DFT results

Compound & Space group & Theory & Volume [Å³ per atom] & observed \\
\hline
Na3AlF6 & Fm-3m & r2SCAN0 & 12 & Na3AlF6 (P21/c): volume 11.72 Å³/atom (diffraction) \\
CsCl-type sodium chloride & - & r2SCAN0 & 21 & NaCl (Fm-3m): volume 22.43 Å³/atom (298 K, diffraction) \\
lead hexathiohypodiphosphate & No. 14 & DFT-r2SCAN & 24 & - \\
KCuF$_{5}$ & No. 4 & DFT-r2SCAN & 14 & - \\
GdTaRu$_{2}$ & No. 225 & DFT-r2SCAN & 17 & - \\
AgMgZnF$_{7}$ & No. 1 & DFT-r2SCAN & 15 & - \\
cesium auride & No. 63 & HSEsol & 39 & CsAu (Pm-3m): volume 38.60 Å³/atom (293 K, diffraction) \\
B33 nitinol & No. 63 & DFT-PBE & 14 & TiNi (P21/m): volume 13.69 Å³/atom (diffraction) \\
Ni$_{2}$InRuO$_{6}$ & No. 146 & r2SCAN+U & 11 & - \\
Ba₂CrRuO₆ & Fm-3m & DFT-r2SCAN & 13 & - \\
Sr2AuNbO6 & P21/c & DFT-r2SCAN & 14 & - \\
ordered Ga$_{0.5}$Al$_{1.5}$Te$_{3}$ & No. 1 & DFT-r2SCAN & 33 & - \\
LuNi$_{4}$SnB & No. 216 & DFT-r2SCAN & 15 & - \\
Sm$_{5}$CuBi$_{3}$ & No. 193 & DFT-PBEsol & 27 & - \\
lithium magnesium orthosilicate & No. 121 & DFT-PBEsol & 10 & Li2MgSiO4 (P21/c): volume 10.51 Å³/atom (diffraction) \\
Ba$_{2}$CrWO$_{6}$ & No. 139 & r2SCAN+U & 14 & - \\